{"compound": "AlInAsSb", "space_group": "Pmm2", "system": "(100) in-plane biaxial strain of -1.2%", "method": "LDA", "calculated direct band gap [eV]": 0.276}
{"compound": "Ba2WO5", "space_group": "Pnma", "method": "DSH", "calculated direct band gap [eV]": 5.548, "expt.": "band gap 3.9 eV (powder, UV-vis diffuse reflectance)"}
{"compound": "SrClBr", "space_group": "R-3m", "method": "r²SCAN+D3(BJ)", "calculated direct band gap [eV]": 5.467}
{"compound": "ZrAg3KSe4", "space_group": "P-43m", "system": "ε_[110] = +1.6%, uniaxial", "method": "AM05", "calculated direct band gap [eV]": 1.786}
{"compound": "MgLiNaSe2", "space_group": "I-4m2", "method": "LDA", "calculated direct band gap [eV]": 2.004}
{"compound": "MgSc2GeO6", "space_group": "R3", "system": "on the lattice of MgSc2SnO6", "method": "GW (G₀W₀@HSE06)", "calculated direct band gap [eV]": 6.513}
{"compound": "NbAlO4", "space_group": "I-4m2", "method": "M08-HX", "calculated direct band gap [eV]": 6.369}
{"compound": "Ga4P3As", "space_group": "P-43m", "system": "lattice parameters set to Ga4P3Sb values", "method": "SOGGA11-X", "calculated direct band gap [eV]": 3.451}
{"compound": "ZrSrSeO6", "space_group": "P312", "system": "lattice parameters set to SrZrTeO6 values", "method": "evGW0@r²SCAN", "calculated direct band gap [eV]": 4.248}
{"compound": "SnInF5", "space_group": "Immm", "system": "(001) in-plane biaxial strain of +0.75%", "method": "PBEsol", "calculated direct band gap [eV]": 2.724}
{"compound": "fluorite-type SrCl2", "space_group": "Fm-3m", "system": "+1.2% biaxial strain in the (111) plane", "method": "GLLB-SC", "calculated direct band gap [eV]": 9.550, "expt.": "unstrained SrCl2 (Fm-3m): band gap 7.5 eV (Cl K and L2)"}
{"compound": "Al2InScN4", "space_group": "R3m", "method": "B3LYP", "calculated direct band gap [eV]": 4.070}
{"compound": "r-BN", "space_group": "R3m", "system": "at 4.5 GPa", "method": "mTASK", "calculated direct band gap [eV]": 6.867, "expt.": "BN (hexagonal (h-BN), P63/mmc): smallest direct gap 6.4 eV (film, 300 K, photocurrent spectroscopy)"}
{"compound": "MgLa2TiO6", "space_group": "C2/m", "system": "+1.2% uniaxial strain along [001]", "method": "HSE06", "calculated direct band gap [eV]": 4.950}
{"compound": "Cd4MgS2Te3", "space_group": "R3m", "method": "DSH", "calculated direct band gap [eV]": 1.320}
{"compound": "Cd5Se3Te2", "space_group": "Imm2", "system": "(010) in-plane biaxial strain of +0.8%", "method": "HSE06", "calculated direct band gap [eV]": 1.310, "strain energy [meV/atom]": 0.924, "mean in-plane normal stress in the tension-positive convention [GPa]": 0.589, "expt.": "CdSe0.6Te0.4 (hexagonal, P63mc): band gap 1.55 eV (film, optical absorption)"}